Task: estimate the r²SCAN+SOC result for ordered Ge₀.₅Si₁.₅C₃ in Cm, monoclinic (under an applied pressure of 5 GPa).
Answer: density of states within about 0.2 eV of the Fermi level 0.139 states/eV per atom

Task: estimate the DFT-HSE06 result for CoGeW in P6₃mc, hexagonal.
Answer: energy of formation 0.27 eV/atom

Task: estimate the RPA@r²SCAN result for MgO2 in Cmcm (remark: doubtful: it includes the strain energy of another functional's geometry).
Answer: energy of formation -1.72 eV/atom
When MgO2 (Pa-3) is measured, the formation enthalpy is -148.9 kcal/mol (298 K).

Q: What does PET-OMAD-S+D3(BJ) (machine-learned potential) give for Zn3InAlS6 in R3m?
A: The volume is 19.3 Å³/atom.

Task: estimate the PET-OMAD-S (machine-learned potential) result for Cu₃NbTaTi₃ in P4mm, tetragonal.
Answer: elastic constant C44 61.40 GPa and Poisson's ratio (Hill average) 0.403

Task: estimate the DFT-r2SCAN result for GaAl2Sb3 in I-4m2 (at 1 GPa) (remark: without LO-TO splitting).
Answer: top optical phonon 346 cm-1

Task: estimate the DFT-r2SCAN result for CdGe₂O₅ in C2/c, monoclinic.
Answer: mean electron mass 0.26 m_e

Task: estimate the optB88-vdW result for HfMoTiZn in P4mm, tetragonal.
Answer: energy of formation -0.21 eV/atom

Q: What does DFT (LDA) give for CGePb₈ in R3m, rhombohedral (remark: doubtful: it includes the strain energy of another functional's geometry)?
A: The energy of formation is 0.70 eV/atom.

Task: estimate the HISS result for ordered In₀.₂₅Al₀.₇₅Sb in R3m, rhombohedral.
Answer: volume 30.3 Å³/atom

Task: estimate the RS-DDH result for vacancy-ordered double perovskite rubidium hexachlorostannate(IV) (+2% strain along the [001] axis, no transverse cell relaxation).
Answer: calculated band gap 5.51 eV
As measured, unstrained Rb2SnCl6 (Fm-3m) has an optical gap of 4.42 eV (powder, diffuse reflectance).

Q: What does DFT-r2SCAN give for carborundum (SiC) in I2₁2₁2₁, orthorhombic (under an applied pressure of 15 GPa)?
A: The lattice constant a is 4.258 Å, the lattice constant b is 4.370 Å, the lattice constant c is 8.807 Å, the density is 3.250 g/cm³, the mean distance to the nearest neighbour is 1.756 Å and the shortest distance from C to its first shell of neighbours is 1.586 Å.
Experimentally, SiC (4H, P63mc) at ambient pressure has a density of 3.21 g/cm³.

Task: estimate the DFT-r2SCAN result for BaAlGaB2O7 in R3.
Answer: lattice constant a 5.033 Å, lattice constant c 25.01 Å, density 3.339 g/cm³, mean distance to the nearest neighbour 1.564 Å, shortest distance from Ga to its first shell of neighbours 1.747 Å and longest distance from Ga to its first shell of neighbours 1.858 Å

Q: What does DFT-PBEsol give for CrO₄W in Immm, orthorhombic (remark: doubtful: the cell's symmetry or starting geometry may have kept it from a lower structure)?
A: The volume is 10.3 Å³/atom.

Task: estimate the mBJ result for C₂KNaPd in P3m1, trigonal.
Answer: calculated smallest direct gap 1.843 eV

Task: estimate the r²SCAN+rVV10 result for Ag₃AuCa₂ in R3̄m, rhombohedral.
Answer: volume 21.4 Å³/atom

Q: What does r²SCAN+rVV10 give for KLiMoSe₄ in I4̄, tetragonal?
A: The calculated smallest direct gap is 1.582 eV.

Q: What does r²SCAN+D3(BJ) give for 1T-hafnium(IV) selenide (-2.4% strain along the [112̄0] axis, no transverse cell relaxation)?
A: The lowest optical phonon at the zone centre (negative if imaginary) is 105.3 cm⁻¹.

Q: What does DFT-PBEsol give for ClInLa₂S₄ in C2/m, monoclinic (remark: doubtful)?
A: The static permittivity is 20.9.

Q: What does DFT-r2SCAN give for MgCuF4 in P21/c (on the lattice of MgAgF4) (remark: without LO-TO splitting)?
A: The top optical phonon is 523 cm-1.

Task: estimate the rMS-RPBEl result for ordered Sn₀.₂₅Si₀.₇₅ in Pmma, orthorhombic (-2% [001] uniaxial strain).
Answer: volume 23.4 Å³/atom

Task: estimate the DD-RSH-CAM result for Ba₃Nb₂O₉Sr in P3̄m1, trigonal (+2% [112̄0] uniaxial strain).
Answer: calculated smallest direct gap 5.708 eV

Q: What does DFT (LDA) give for Ir2PtRhAl2 in P4mm?
A: The calculated band gap is 0.00 eV.

Q: What does HSEsol give for MnRh2Ga in Fm-3m (+1.5% uniaxial strain along [001], other dimensions held)?
A: The density of states within about 0.2 eV of the Fermi level is 0.278 states/eV per atom, the spin polarisation near the Fermi level is 10.25 %, the largest spin moment on one atom is 4.182 μB, the energy relative to the unstrained cell is 2.741 meV/atom and the uniaxial stress, positive in tension is 4.377 GPa.